First-principles data

According to PET-OMat-S (machine-learned potential), ordered Hg0.25Zn0.75S in P3m1 (-1.5% biaxial strain parallel to (0001)) has an energy relative to the unstrained structure of 3.632 meV/atom and a mean in-plane normal stress in the tension-positive convention of -1.841 GPa. According to PBE, Pb2HfTiO6 in Amm2 (remark: doubtful) has a conduction-band effective mass of 0.51 mₑ. At the PBE level, ordered Mg0.5Zn0.5O in P3m1 (+2.4% biaxial strain parallel to (0001)) shows a lattice constant a of 3.379 Å, a c lattice constant of 5.064 Å, a calculated density of 4.035 g/cm^3, a ⟨dNN⟩ of 2.014 Å, a shortest Mg nearest-neighbour distance of 2.009 Å and a maximum distance from Mg to its first-shell neighbors of 2.016 Å. According to PBEsol, FeCoNi2 in Pmm2 (+2.4% (010) biaxial strain, out-of-plane dimension fixed) (remark: doubtful) has an energy relative to the unstrained structure of 17.05 meV/atom. At the HSE06 level, a nanosheet of W2MoS6 shows an electron affinity (EA) of 3.8 eV. At the PBEsol level, ordered Hf0.75Ti0.25C in Pm-3m shows a formation energy from the elements of -1.0 eV per atom. At the PBE level, Mg2Zn2Si4P3N5 in P1 (ε_[100] = +2%, uniaxial) shows a mean atomic volume of 14 Å^3/atom. According to LDA, Pb2Ti2P3F3 in Pmmm has a density of states within about 0.2 eV of the Fermi energy of 0.500 states/eV per atom. According to PBE, a sheet of HfTaSe4 has a density of states within about 0.2 eV of the Fermi energy of 0.369 states/eV per atom. At the SCAN level, Li8VO6 in R-3 (+1% biaxial strain parallel to (0001)) (remark: doubtful) shows a density of states within about 0.4 eV of the Fermi energy of 0.189 states/eV per atom and a degree of spin polarisation around EF of 100 %. According to EAM (force field), Ni2AgCu3 in Pm has a mean atomic volume of 13 Å^3/atom. According to vdW-DF2, Ta2O5 in I4/mmm has a mean atomic volume of 20 Å^3/atom. Experimentally, Ta2O5 (Pmmm) has a volume of 12.73 Å³/atom (diffraction). At the r²SCAN level, spinel NiCo2S4 shows a density of states within about 0.4 eV of the Fermi energy of 0.532 states/eV per atom. At the r2SCAN+D3(BJ) level, SiH in P-3m1 (-1% biaxial strain parallel to (0001)) shows a softest optical mode frequency at q = 0 (negative if unstable) of 405.4 1/cm. According to r2SCANh, SnSiO4 in Cmmm has a calculated band gap Eg of 3.4 eV. According to GLLB-SC, MgCdZnTe3 in P3m1 has a calculated smallest valence-to-conduction band gap at the same k-point of 1.626 eV. According to PBEsol, Pd3Cu in I4/mmm has a K0 of 195 GPa. According to PBE, PtCu in P-6m2 has a (ρλ)_ab of 6.887 10⁻¹⁶ Ω m² and a bulk resistivity × MFP, c direction of 13.29 10⁻¹⁶ Ω m². At the HSE06 level, B1 BaTe shows a calculated band gap Eg of 2.0 eV. At the PET-OMAD-S (machine-learned potential) level, NbTiSi2 in Cmmm shows a formation energy from the elements of -0.5 eV per atom. At the MACE-MPA-0 (machine-learned potential) level, pyrochlore Lu2Zr2O7 shows a mean atomic volume of 13 Å^3/atom. According to PBE, AgCu2AuSn2 in I4mm has a mean atomic volume of 19 Å^3/atom. At the PBEsol level, Pb5SiC2 in P3m1 (+1.5% biaxial strain in the (0001) plane, other dimensions held) shows a density of states within about 0.2 eV of the Fermi energy of 0.467 states/eV per atom, an energy relative to the unstrained structure of 4.919 meV/atom and a mean in-plane normal stress in the tension-positive convention of 2.308 GPa. At the PET-OMat-S+D3(BJ) (machine-learned potential) level, LiCaSb in P4/nmm (+3% biaxial strain parallel to (001)) shows a softest optical mode frequency at q = 0 (negative if unstable) of 84.24 1/cm.